DFT results

Formula & Symmetry & System & Method & Result & experimental value \\
\hline
alpha-sodium disulfide & - & under biaxial strain of +2.4% in the (0001) plane, other dimensions fixed & PET-OMAD-S+D3(BJ) (machine-learned potential) & elastic strain energy 5.639 meV/atom; average in-plane normal stress (+ tensile, − compressive) 1.687 GPa & - \\
yttrium & #194 & at p = 6 GPa & AM05+SOC & near-Fermi-level density of states (DOS, window half-width ≈ 0.2 eV) 1.783 states/eV per atom & - \\
AlMo6Ti & #200 & uniaxially strained by +3% along [111] & PET-OMat-S (machine-learned potential) & atomic volume 15.8 Å³ per atom & - \\
L11 CoPt & #166 & non-spin-polarized & MS2 & near-Fermi-level density of states (DOS, window half-width ≈ 0.4 eV) 1.199 states/eV per atom & - \\
Al4Ni2Ti3 & #21 & constrained to the W3Ni2Al4 lattice & DFT (LDA) & calculated band gap 0.00 eV & - \\
Ba4O12SbScTa2 & #123 & uniaxially strained by -1% along [110] & SevenNet-0 (machine-learned potential) & elastic strain energy 1.003 meV/atom; uniaxial stress (+ tensile, − compressive) -2.178 GPa & - \\
2H-copper gallium oxide & - & under biaxial strain of +2% in the (0001) plane & PET-OMAD-S+D3(BJ) (machine-learned potential) & atomic volume 11.0 Å³ per atom & unstrained CuGaO2 (R-3m): volume 11.32 Å³/atom (diffraction) \\
tin(IV) sulfide & #227 & - & r²SCAN+rVV10 & atomic volume 23.1 Å³ per atom & - \\